PET-OMat-S (machine-learned potential) predicts that tetragonal AlMnNi2C (P4/mmm) has an E_form of -0.3 eV atom⁻¹.
HSE06+D3(BJ) predicts that trigonal GeGaPSe (P3m1) has an E_form of -0.3 eV atom⁻¹.
WC predicts that CsCl-type BaO (Pm-3m) has a hole effective mass mh* harmonically averaged over directions of 0.859 m0.
r²SCAN+D3(BJ) gives triclinic CH8N4O4S (P-1) (at 1.5 GPa) (remark: doubtful) an electron effective mass of 4.65 m0.
r²SCAN+rVV10 predicts that cubic Ru11Si5 (Pm-3m) has an E_form of -0.2 eV atom⁻¹.
PBEsol predicts that orthorhombic VMnCoCu (Pmmm) (remark: doubtful; without LO-TO splitting) has a highest Γ-point phonon frequency of 301 cm-1.
mBEEF gives monoclinic Ca2N2Br (C2/c) a D(E) averaged from about 0.2 eV below to about 0.2 eV above EF of 0.333 states/eV per atom.
PBEsol predicts that PdSi (P63/mmc) (at 3 GPa) has a cell volume per atom of 15 A^3/atom. Experimentally, PdSi (Pnma) at ambient pressure has a volume of 14.65 Å³/atom (diffraction).
HSEsol predicts that D022-MgAl3 has a calculated band gap of 0.0 eV.
SevenNet-l3i5 (machine-learned potential) predicts that Sr3Cu2Zn2As4 (P-3m1) has a cell volume per atom of 23 A^3/atom.
r2SCAN predicts that monoclinic PbCd2Se3 (C2/c) has a calculated band gap of 0.2 eV.
HSE06+D3 predicts that triclinic C10H14MgN4O8 (P-1) (+0.75% biaxial strain in the (001) plane) has a longest H–X distance (X = first-shell neighbor) of 1.084 Å.
v2-sregTM predicts that rhombohedral NbWS4 (R3m) has a D(E) averaged from about 0.2 eV below to about 0.2 eV above EF of 0.447 states/eV per atom.
HSE06+D3(BJ) predicts that triclinic SnTeS4 (P-1) (-1% biaxial strain in the (100) plane) has a calculated band gap of 1.4 eV.
r2SCAN predicts that monoclinic In2Ge2O7 has a density of 5.637 g/cm³, a mean NN distance of 1.818 Å, a lattice constant a of 6.704 Å, a b of 8.840 Å, a c-axis lattice parameter of 4.956 Å and an angle between the a and c axes of the conventional cell of 102.4 deg. Measurements on it find a = 6.647, b = 8.773, c = 4.918 Å (300 K, X-ray diffraction, on the paper's own axes).
rev-vdW-DF2 predicts that monoclinic MoTe2 (P21/m) (+2.25% shear strain between [001] and [010]) has a D(E) averaged from about 0.4 eV below to about 0.4 eV above EF of 0.378 states/eV per atom, an energy relative to the unstrained structure of 1.087 meV per atom and a σ_shear of 0.601 GPa.